## Li2NiGe2 in P4/mbm, (110) surface, no spin
r²SCAN results
surface energy: 0.77 J/m²

## Ni2 Sc3 Si3 in Cmcm
r²SCAN results
energy of formation: -0.90 eV per atom

## Cu2GeTeS2 in Imm2
r²SCAN results
bulk modulus: 71 GPa

## Ir1 Mn5(151) slab in Cmmm
r²SCAN results
surface energy: 1.89 J/m²

## Ag9 Al2 K1(110) slab in I4<sub>1</sub>/amd, another cut
r²SCAN results
surface energy: 0.78 J/m²

## Th3SiBi2 in P-3m1
r²SCAN results
energy of formation: -0.80 eV per atom

## wurtzite-stannite Cu<sub>2</sub>MnGeS<sub>4</sub>
HSE results
largest atomic moment: 4.32 μB
magnetisation: 0.00 T
lead of parallel spins over the best other order: -4 meV per magnetic atom
experiment: ordered moment 4.3 μB (for Mn, neutron diffraction)

## Ba2 H6 Pt1 in Cmce
r²SCAN results
volume: 14.5 Å³ per atom

## Mg2 O4 Ru1(001) slab in P4<sub>1</sub>22
r²SCAN results
remark: may be polar
surface energy: 1.49 J/m²

## P2 Pb1 S6 in R3
a photovoltaic cell's simulation (drift-diffusion, with HSE06's gap and AMSET on r2SCAN's bands) results
cell efficiency in sunlight: 7.59 %
fill factor in sunlight: 64 %
short-circuit current per watt in sunlight: 347 mA/W
open-circuit voltage in sunlight: 0.34 V

## H8 K6 Mg1 in Fm-3m
r²SCAN results
remark: the crystal is unstable
energy to give off H2: 0.84 eV per molecule

## NaBS<sub>2</sub> (sodium metathioborate) in R-3c
diffusion Monte Carlo on cohesion (with LDA's fixed nodes) results
cohesive energy by diffusion Monte Carlo: 4.13 eV per atom